First-principles data

| Compound | Symmetry | System | observed | Method | Calculated band-gap energy [eV] |
|---|---|---|---|---|---|
| MgGeS2 | R-3m | - | - | TASK | 1.8 |
| La3NiO | Pm-3m | - | - | HSE12s | 0.0 |
| SnTi3O8 | P-43m | lattice parameters set to Zr3SnO8 values | - | HSE12s+SOC | 3.7 |
| WSnCu6Se4S4 | Imm2 | - | - | DFT (PBEsol) | 0.1 |
| BiIn4Cu2SbTe4 | C222 | - | - | r2SCAN0 | 1.2 |
| SnZn2SiO6 | R3 | (11-20) plane strained biaxially by +3.6%, remaining dimensions unchanged | - | DFT (PBEsol) | 1.4 |
| rhombohedral AlLaO3 | - | -1% strain applied along the [11-20] axis | unstrained AlLaO3 (R-3c): band gap = 5.6 eV (single crystal, optical measurement) | DD-PBE0 | 5.3 |
| TaPt2S5Te | Cm | - | - | r2SCAN+D3(BJ)-ATM | 0.0 |
| Pt3RhIr2Ti2 | Fmmm | - | - | hybrid DFT (HSE06) | 0.0 |
| SiP | R3m | +3% uniaxial strain along [1-100], other dimensions held | unstrained SiP (Cmc21): band gap = 1.71 eV | M06-SX | 0.6 |
| TeS2 | C2 | strained +4.5% in shear between [001] and [010] | - | optB88-vdW | 1.3 |
| AlSc3N4 | Pm-3m | - | - | rMS-RPBEl | 0.7 |
| WPtBaO6 | P312 | - | - | hybrid DFT (HSE06) | 3.3 |
| GaW6Ti | Amm2 | - | - | DFT (r2SCAN) | 0.0 |
| Rb4HCl3 | Pm-3m | - | - | MVS | 4.3 |
| SnS | I4/m | - | SnS (orthorhombic, Pnma): band gap = 1.1 eV (approximate) | RS-DDH | 1.2 |